BEEF-vdW run on SrSiSO₆ (space group P312) (remark: without LO-TO splitting) finished: highest zone-center phonon frequency = 856 cm-1
DFT (PBEsol) run on AlGaBAs₃ (space group P3m1) (remark: without LO-TO splitting) finished: highest zone-center phonon frequency = 626 cm-1
r2SCAN meta-GGA run on TiLa₂MgO₆ (space group C2/m), +2.4% uniaxial strain along [001] (remark: without LO-TO splitting) finished: highest zone-center phonon frequency = 713 cm-1; vs observed: unstrained TiLa2MgO6 (P21/c): highest zone-centre phonon = 722.2 cm⁻¹ (powder, Raman)
DFT (PBEsol) run on Heusler TiCo₂Mn (space group Fm3̄m), on the lattice of MnCo2Sn (remark: without LO-TO splitting) finished: highest zone-center phonon frequency = 233 cm-1
DFT (PBEsol) run on ZrTi2PdO (space group I4/mcm) (remark: without LO-TO splitting) finished: highest zone-center phonon frequency = 572 cm-1
HSE06 hybrid DFT run on La4In2O (space group I4/mmm) (remark: without LO-TO splitting) finished: highest zone-center phonon frequency = 332 cm-1
r2SCAN meta-GGA run on baddeleyite-type hafnium dioxide, +2.25% shear strain between [001] and [010] (remark: without LO-TO splitting) finished: highest zone-center phonon frequency = 772 cm-1; vs observed: unstrained HfO2 (monoclinic, P21/c): highest zone-centre phonon = 774 cm⁻¹ (highest Raman-active mode, Raman spectroscopy)
HSE06 hybrid DFT run on Ga₂Fe₂YC (space group P4/mmm) (remark: without LO-TO splitting) finished: highest zone-center phonon frequency = 555 cm-1
HSE06 hybrid DFT run on Sr2CdBiSb (space group Cmc21) (remark: without LO-TO splitting) finished: highest zone-center phonon frequency = 152 cm-1
rigid-ion Morse (force field) run on SnGeO₄ (space group Pmmm), +4.5% uniaxial strain along [100], other dimensions held (remark: without LO-TO splitting) finished: highest zone-center phonon frequency = 899 cm-1
r2SCAN+D3(BJ) run on HfW2O8 (space group P-3m1), -0.8% biaxial strain in the (0001) plane (remark: without LO-TO splitting) finished: highest zone-center phonon frequency = 1067 cm-1
DFT-LDA run on BiHgLaO (space group P4/nmm) (remark: without LO-TO splitting) finished: highest zone-center phonon frequency = 363 cm-1